DFT results

Task: estimate the r2SCAN result for GaGeO3 in P-31m.
Answer: electron band mass 0.29 mₑ

Q: What does r2SCAN give for the (110) surface of LuZn2 in Imma (3.7 Å film)?
A: The ⟨dNN⟩ is 2.658 Å, the geometric slab thickness excluding atomic radii is 2.998 Å and the shortest nearest-neighbor distance is 2.585 Å.

Q: What does rVV10 give for Ag-site Cd in AgCN4H4 in P-1 (1 in 4) (remark: doubtful: the cell isn't fully relaxed)?
A: The total magnetic moment per cell is 0.995 Bohr magnetons and the maximum site-projected spin moment is 0.169 Bohr magnetons.

Q: What does HSE06 give for Ga-site Cd in orthorhombic lanthanum gallate in Pnma (1 in 8)?
A: The substitution energy is 5.13 eV.

Q: What does mBEEF give for the (001) surface of Pt8In in I4/mmm (7.9 Å film) (remark: doubtful: it includes the strain energy of another functional's geometry)?
A: The γ_surf is 1.82 J/m2.

Task: estimate the PBEsol result for Au2Ag7Ga2 in C2/m.
Answer: volume per atom 16.8 A^3/atom

Q: What does PBEsol give for the (010) surface of CoNi5Zn6 in Cmmm (5.8 Å film)?
A: The near-Fermi-level density of states (DOS, window half-width ≈ 0.2 eV) is 0.652 states/eV per atom.

Q: What does PBEsol give for Ti3Cu2AgS8 in R-3m?
A: The S-wave velocity of the polycrystalline material is 2.501 km s⁻¹ and the θD^el is 322.6 K.

Task: estimate the HISS result for a sheet of Pb2CdO2I2 in C2/m (2 layers).
Answer: calculated direct band gap 3.494 eV and hole conductivity effective mass (directional harmonic mean) 0.958 mₑ

Q: What does r2SCAN give for Y-site Ca in β-yttrium pyrosilicate in C2/m (1 in 6)?
A: The total magnetic moment per cell is 1 Bohr magnetons and the maximum site-projected spin moment is 0.247 Bohr magnetons.

Q: What does BEEF-vdW give for Au5Sn4 in I4/m?
A: The near-Fermi-level density of states (DOS, window half-width ≈ 0.2 eV) is 0.419 states/eV per atom.

Task: estimate the r2SCAN result for Rb5TlCl2Br4 in Cm.
Answer: E_mix (ref. Tl3ClBr2 and Rb3ClBr2, both P-3m1) 1.389 meV per atom

Q: What does HSE06 give for the (100) surface of Au3AgSn2 in Cmcm (12.0 Å film)?
A: The near-Fermi-level density of states (DOS, window half-width ≈ 0.2 eV) is 0.238 states/eV per atom.

Q: What does MACE-MPA-0 (machine-learned potential) give for Co2C (dicobalt carbide) in Pnnm?
A: The volume per atom is 9.2 A^3/atom.
As measured, it has a volume of 9.38 Å³/atom (diffraction).

Task: estimate the HSE06 result for YAg2Al in Fm-3m.
Answer: calculated band gap 0.00 eV

Q: What does PET-OMat-S (machine-learned potential) give for neutral H at an interstitial site in CaCuF6 in R-3 (32-atom cell, from the pure elements)?
A: The formation energy is -2.43 eV.